DFT results

NbTa2W8 (space group C2/m, No. 12)
functional: DFT (r2SCAN)
mean density of states in a window of roughly ±0.4 eV centred on EF: 0.406 states/eV per atom
Voigt–Reuss–Hill shear modulus: 126.1 GPa
Young's modulus (Voigt–Reuss–Hill average): 329.5 GPa
Poisson's ratio from the Hill-averaged bulk and shear moduli: 0.307
polycrystalline longitudinal sound velocity: 5.045 km s⁻¹
polycrystalline transverse sound velocity: 2.665 km s⁻¹

WAu5 (space group P-62m, No. 189), under biaxial strain of +2.4% in the (0001) plane
functional: DFT (PBEsol)
mean density of states in a window of roughly ±0.2 eV centred on EF: 0.542 states/eV per atom
half-trace of the in-plane stress tensor (compression negative): 6.401 GPa

TaVSi2As2 (space group P4mm, No. 99), under biaxial strain of +3.6% in the (110) plane
functional: r²SCAN+SOC
mean density of states in a window of roughly ±0.2 eV centred on EF: 0.237 states/eV per atom

cassiterite (stannic oxide), +3% equibiaxial strain in (100), other strain components zero
functional: hybrid DFT (HSE06)
remark: doubtful: two programs disagree under PBEsol
hole effective mass mh* harmonically averaged over directions: 1.471 m_0
ΔE vs. the undeformed cell: 32.29 meV per atom

Mn16PbGe (space group C2/m, No. 12)
functional: PET-OMat-S (machine-learned potential)
Voigt–Reuss–Hill shear modulus: 68.83 GPa
Young's modulus (Voigt–Reuss–Hill average): 182.5 GPa
Poisson's ratio from the Hill-averaged bulk and shear moduli: 0.326
polycrystalline longitudinal sound velocity: 5.393 km s⁻¹
polycrystalline transverse sound velocity: 2.741 km s⁻¹
elastic-constant Debye temperature TD: 403.2 K

Zr2Se3Te (space group C2/m, No. 12)
functional: rev-vdW-DF2
volume: 26.5 Å³ per atom

CsCoS2 (space group Immm)
functional: DFT (r2SCAN)
volume: 29.3 Å³ per atom

C4H6N4O4 (space group R-3, No. 148), at p = 4 GPa
functional: r²SCAN+D3(BJ)
length of lattice vector a: 22.57 Å
c: 5.777 Å
density ρ: 2.041 g cm⁻³
average nearest-neighbor distance ⟨dNN⟩: 1.122 Å
shortest center-to-vertex distance in the O coordination polyhedron: 1.032 Å
maximum first-shell O–neighbour separation r_max: 1.258 Å
measured: C4H6N4O4 (R-3) at ambient pressure: a = 23.093, c = 6.603 Å (293 K, diffraction)

MgSn3 (space group P4/mmm, No. 123)
functional: PET-OMat-S (machine-learned potential)
volume: 26.3 Å³ per atom

CrHfCN (space group R3m, No. 160)
functional: DFT-LDA
remark: not the ground state
magnetic moment per atom: 0.46 Bohr magnetons per atom

W2TiMoS8 (space group P3m1, No. 156), under biaxial strain of +0.8% in the (0001) plane
functional: BEEF-vdW
volume: 20.0 Å³ per atom

MgGaF5 (space group C2/c, No. 15), under biaxial strain of -1.2% in the (100) plane
functional: DFT (PBEsol)
computed bandgap energy: 5.33 eV

SrHgAs (space group P-6m2, No. 187)
functional: DFT-LDA
volume: 25.6 Å³ per atom

Zr2Co3Ni (space group R-3m), +0.75% biaxial strain in the (10-10) plane
functional: DFT (PBEsol)
volume: 13.3 Å³ per atom

Mn2FePdNi2 (space group P3m1, No. 156)
functional: DFT (PBEsol)
mean density of states in a window of roughly ±0.2 eV centred on EF: 1.161 states/eV per atom
electron spin polarization in an energy window around EF: -19.08 %
highest spin moment of any atom: 3.299 μB

Co2AgNi5 (space group P2, No. 3), under biaxial strain of -0.75% in the (001) plane
functional: DFT (r2SCAN)
mean density of states in a window of roughly ±0.2 eV centred on EF: 0.945 states/eV per atom
electron spin polarization in an energy window around EF: -71.72 %
highest spin moment of any atom: 1.999 μB
ΔE vs. the undeformed cell: 1.799 meV per atom
half-trace of the in-plane stress tensor (compression negative): -3.091 GPa

NaBaTiBiO6 (space group F-43m, No. 216), under biaxial strain of -1% in the (001) plane
functional: evGW0@r²SCAN
computed bandgap energy: 2.93 eV

Ni3P2 (space group P-4m2), +1% uniaxial strain along [100]
functional: DFT (r2SCAN)
mean density of states in a window of roughly ±0.2 eV centred on EF: 0.724 states/eV per atom
ΔE vs. the undeformed cell: 0.489 meV per atom
uniaxial normal stress (compression negative): 1.068 GPa

AlSBr (space group R3m, No. 160)
functional: G0W0+BSE
binding energy of the lowest zero-momentum exciton: 0.406 eV
excitation energy of the lowest-lying bright excitonic state: 4.503 eV
refractive index at 589 nm including excitonic effects: 1.981

CsNaBr2 (space group P4/nmm, No. 129)
functional: DFT (PBEsol)
density ρ: 3.492 g cm⁻³
average nearest-neighbor distance ⟨dNN⟩: 2.966 Å
length of lattice vector a: 5.371 Å
c: 10.41 Å
avg. NN distance at the Na site (5 neighbors): 2.826 Å

3R-NbS2 (space group R3m), at 1 GPa
functional: HSE06+D3(BJ)
computed bandgap energy: 0.00 eV
measured: NbS2 (phase not stated) at ambient pressure: band gap 0 eV (a metal, no gap)

D023 MnPd3, under biaxial strain of -3% in the (001) plane
functional: SevenNet-0 (machine-learned potential)
volume: 14.9 Å³ per atom
measured: unstrained MnPd3 (I4/mmm): volume 14.83 Å³/atom (diffraction)

La2STeH2 (space group P-3m1), +3% uniaxial strain along [1-100], other dimensions held
functional: MVS
computed direct band gap: 2.244 eV

Zr2FePd (space group P4/mmm), spins 120° spiral
functional: DFT (r2SCAN)
magnetic moment per atom: 0.00 Bohr magnetons per atom

Sr3Ta2ZrO9 (space group P-3m1)
functional: MACE-MPA-0 (machine-learned potential)
volume: 13.8 Å³ per atom

Gd2Au2In (space group P4/mbm, No. 127)
functional: HSE12s
remark: doubtful
electron spin polarization in an energy window around EF: -13.39 %

Ta5Re3 (space group P4/mmm, No. 123)
functional: WC
mean density of states in a window of roughly ±0.2 eV centred on EF: 0.330 states/eV per atom

Fe5Co2Pd (space group I-4m2, No. 119), under biaxial strain of +1.5% in the (001) plane
functional: DFT (PBEsol)
mean density of states in a window of roughly ±0.2 eV centred on EF: 0.959 states/eV per atom
electron spin polarization in an energy window around EF: -59.93 %
highest spin moment of any atom: 2.669 μB
ΔE vs. the undeformed cell: 2.142 meV per atom
half-trace of the in-plane stress tensor (compression negative): 2.308 GPa

Rh2Pd3 (space group R-3m), at 8 GPa
functional: DFT (r2SCAN)
mean density of states in a window of roughly ±0.2 eV centred on EF: 1.609 states/eV per atom

BiTiF6 (space group R-3, No. 148), [0001] axis strained uniaxially by +0.75%
functional: DFT (r2SCAN)
computed bandgap energy: 0.00 eV

VAu (space group R-3m, No. 166)
functional: DFT (PBEsol)
volume: 15.1 Å³ per atom

Y3Ga2SiGe (space group Cm)
functional: r²SCAN+SOC
formation energy from the elements: -0.82 eV atom⁻¹